{"compound": "orthorhombic MoAg", "space_group": "Pmma", "method": "PET-OMAD-S (machine-learned potential)", "remark": "without LO-TO splitting", "highest zone-center phonon [cm-1]": 220}
{"compound": "orthorhombic ZrGeO4 (zirconium germanate)", "space_group": "Pmmm", "measured": "ZrGeO4 (I41/a): highest zone-centre phonon 802 cm⁻¹ (powder, Raman spectroscopy)", "method": "rigid-ion Morse (force field)", "remark": "without LO-TO splitting", "highest zone-center phonon [cm-1]": 1043}
{"compound": "trigonal AlBNP", "space_group": "P3m1", "system": "with the lattice vectors of GaBNP", "method": "GGA-PBEsol", "remark": "without LO-TO splitting", "highest zone-center phonon [cm-1]": 831}
{"compound": "trigonal Li2ClBr", "space_group": "P3m1", "system": "-1% (0001) biaxial strain", "method": "GGA-PBEsol", "remark": "without LO-TO splitting", "highest zone-center phonon [cm-1]": 377}
{"compound": "tetragonal GeCS4", "space_group": "I-4", "system": "with the lattice vectors of GeSiS4", "method": "GGA-PBEsol", "remark": "without LO-TO splitting", "highest zone-center phonon [cm-1]": 646}
{"compound": "cubic TlPbI3 (thallium lead iodide)", "space_group": "Pm-3m", "method": "MACE-MPA-0+D3(BJ) (machine-learned potential)", "remark": "without LO-TO splitting", "highest zone-center phonon [cm-1]": 99}
{"compound": "tetragonal TiMoPt3Co3", "space_group": "P-4m2", "method": "MACE-MPA-0 (machine-learned potential)", "remark": "without LO-TO splitting", "highest zone-center phonon [cm-1]": 248}
{"compound": "tetragonal GeScGaSe4", "space_group": "I-4m2", "method": "PET-OMat-S (machine-learned potential)", "remark": "without LO-TO splitting", "highest zone-center phonon [cm-1]": 244}